Computed values

Calculations on LaHfNO2 in Pmma with DFT (r2SCAN) yield a mean atomic volume of 14.0 Å³ per atom.
With MACE-MPA-0 (machine-learned potential), we obtain for ScCu2GaO4 in P-3m1 a Voigt–Reuss–Hill shear modulus of 45.51 GPa, a VRH Young's modulus of 122.3 GPa, a single-crystal elastic constant C11 of 184.9 GPa, a single-crystal elastic constant C12 of 76.51 GPa, a single-crystal elastic constant C13 of 89.40 GPa and a single-crystal elastic constant C33 of 347.1 GPa.
With optB88-vdW, we obtain for YGaN2 in R-3m a formation enthalpy of -1.01 eV per atom.
Calculations on BaPbSr2Hf4O12 in I4/mmm (+0.5% biaxial strain in the (001) plane) with DFT (PBE) yield a total energy per atom referenced to zero strain of 0.695 meV/atom and a mean biaxial stress (tension positive) of 1.774 GPa.
Calculations on scheelite SrWO4 (at 2.5 GPa) with rev-vdW-DF2 yield a hole effective mass (harmonic mean over directions) of 2.348 mₑ.
With DFT (PBEsol), we obtain for fcc Cd a density of states N(E) averaged over approximately EF ± 0.2 eV of 0.357 states/eV per atom, a single-crystal elastic constant C11 of 86.03 GPa, a single-crystal elastic constant C12 of 46.49 GPa and a single-crystal elastic constant C44 of -0.84 GPa.
With DFT (PBE), we obtain for CuCoAl2 in P4/mmm a minimum optical phonon frequency ω_min at the Γ point (imaginary modes negative) of 149.5 cm^-1.
With DFT (PBEsol), we obtain for SnSi2Ge3 in P3m1 a mean atomic volume of 23.6 Å³ per atom.
Calculations on a 2D form of NbWReS6 (+1.2% biaxial strain in its plane) with DFT (r2SCAN) yield an average nearest-neighbor distance ⟨dNN⟩ of 2.413 Å, a height difference Δz between the highest and lowest atoms of 3.160 Å, a shortest S–neighbor distance in the first coordination shell of 2.387 Å and a longest S–X distance (X = first-shell neighbor) of 2.463 Å.
Calculations on ordered Sn0.25Ge0.25Si0.5O2 in P1 (+1.6% uniaxial strain along [001], other dimensions held) with HSE06@PBE yield a theoretical lowest direct bandgap of 4.728 eV.
With DFT (PBEsol), we obtain for a 2D form of MoSSe a theoretical lowest direct bandgap of 1.705 eV.
In experiments on GeSe (Pnma), the smallest direct gap is 1.15 eV (single crystal, room-temperature absorption). Calculations on rhombohedral GeSe with r2SCAN+rVV10 yield a theoretical lowest direct bandgap of 0.520 eV.
With DFT (PBEsol), we obtain for HfSnGeSiSe8 in P2 a formation enthalpy of -0.39 eV per atom.
Calculations on CuIn2 in Amm2 (at 1.5 GPa) with DFT (PBE) yield a mean atomic volume of 22.3 Å³ per atom.
With DFT (r2SCAN), we obtain for Pt2Co2SiGe3 in Pm (remark: doubtful) a density of states N(E) averaged over approximately EF ± 0.2 eV of 0.196 states/eV per atom.
Calculations on bcc Ba with LAK yield a density of states N(E) averaged over approximately EF ± 0.4 eV of 1.468 states/eV per atom, a Drude ħω_p (rms average over x, y and z) of 2.800 eV and a direction-averaged ρλ of 27.02 10⁻¹⁶ Ω m².
With PET-OMAD-S+D3(BJ) (machine-learned potential), we obtain for TiAsCl in P3m1 a bulk modulus K of 31 GPa.
Calculations on La2PbS4 in I-42d (-1.5% uniaxial strain along [110]) with vdW-DF yield a theoretical lowest direct bandgap of 2.273 eV.
With rev-vdW-DF2, we obtain for PdSeS in Pca21 (+0.8% biaxial strain in the (001) plane) (remark: doubtful) a total energy per atom referenced to zero strain of -0.211 meV/atom.
Calculations on Mg3GeO4 in Cm with HSE06@PBE yield a theoretical lowest direct bandgap of 3.726 eV.
As measured, unstrained CoB (Pnma) has a volume of 7.86 Å³/atom (diffraction). With PET-OMAD-S (machine-learned potential), we obtain for CoB in Pnma (-1% uniaxial strain along [100]) a mean atomic volume of 7.5 Å³ per atom.
With mBJ, we obtain for chromatite (CaCrO4) (+1.5% biaxial strain in the (001) plane) (remark: doubtful) a hole effective mass (harmonic mean over directions) of 6.438 mₑ.
As measured, CuO (C2/c) has a Poisson's ratio of 0.31 (polycrystal, measured elastic data extrapolated to full density). With DFT (LDA), we obtain for CuO in P63mc a single-crystal elastic constant C13 of 157.1 GPa, a single-crystal elastic constant C33 of 305.7 GPa, a single-crystal elastic constant C44 of 19.90 GPa, a ν_VRH of 0.436, a longitudinal sound velocity vl (polycrystalline) of 5.603 km s⁻¹ and a S-wave velocity of the polycrystalline material of 1.892 km s⁻¹.
Calculations on CsPdCrF6 in Imma with DFT (r2SCAN) yield a largest local magnetic moment (spin contribution) of 2.830 μB.
Calculations on GaAl2PAs2 in P3m1 with DFT (PBEsol) yield a minimum optical phonon frequency ω_min at the Γ point (imaginary modes negative) of 60.15 cm^-1, a mean electronic dielectric constant ε∞ of 10.29 and a directionally averaged long-wavelength refractive index of 3.208.
Calculations on Y2InN3 in C2/m with DFT (PBE) yield a hole effective mass (harmonic mean over directions) of 0.859 mₑ and a total-energy difference E − E(ordered Immm) of -1.846 meV/atom.
Calculations on a 2D form of BiSbTe3 with HSE06@PBE yield a theoretical lowest direct bandgap of 1.413 eV.
With SevenNet-l3i5 (machine-learned potential), we obtain for spinel CdAl2O4 in Fd-3m a mean atomic volume of 10.9 Å³ per atom.
With vdW-DF-C09, we obtain for 1T-PtSe2 in P-3m1 (remark: without LO-TO splitting) an ω_max(Γ) of 220 cm^-1.
With DFT (PBE), we obtain for ZrNb5N6 in P-6m2 a density of states N(E) averaged over approximately EF ± 0.4 eV of 0.251 states/eV per atom.
With r2SCAN+rVV10, we obtain for Ag3Cu3Sn2 in P-6m2 (remark: doubtful: it includes the strain energy of another functional's geometry) a formation enthalpy of 0.09 eV per atom.
With DFT (PBEsol), we obtain for In5Al2PAs6 in Imm2 (-1.5% biaxial strain in the (001) plane) (remark: doubtful: the gap is so narrow that the bands may be inverted) a hole effective mass (harmonic mean over directions) of 0.060 mₑ.